monoclinic TlInS2: calculated and measured properties

### Direct gap
| source | value | notes |
|---|---|---|
| lab | 2.28 eV | smallest direct gap, monoclinic layered, 300 K, optical measurements |
| DFT-r2SCAN | 1.78 eV | calculated |
| evGW0 from r2SCAN | 2.71 eV | calculated |
| r2SCAN+rVV10 | 1.78 eV | calculated |
| DFT-HSE06 | 2.15 eV | calculated |

### Electronic dielectric constant
| source | value | notes |
|---|---|---|
| lab | 6.55 | in the basal plane, 300 K, Wemple-DiDomenico fit to the visible and near-infrared index |
| r2SCAN+rVV10 shifted to the HSE06 gap | 6.65 | calculated |
| DFT-r2SCAN | 6.19 | calculated |

### Band gap
| source | value | notes |
|---|---|---|
| lab | 2.23 eV | monoclinic layered, 300 K, optical measurements |
| DD-RSH-CAM with spin-orbit coupling | 2.38 eV | calculated |
| r2SCAN+rVV10 | 1.78 eV | calculated |
| DFT-HSE06 | 2.15 eV | calculated |
| DFT-r2SCAN | 1.78 eV | calculated |
| evGW0 | 2.71 eV | calculated |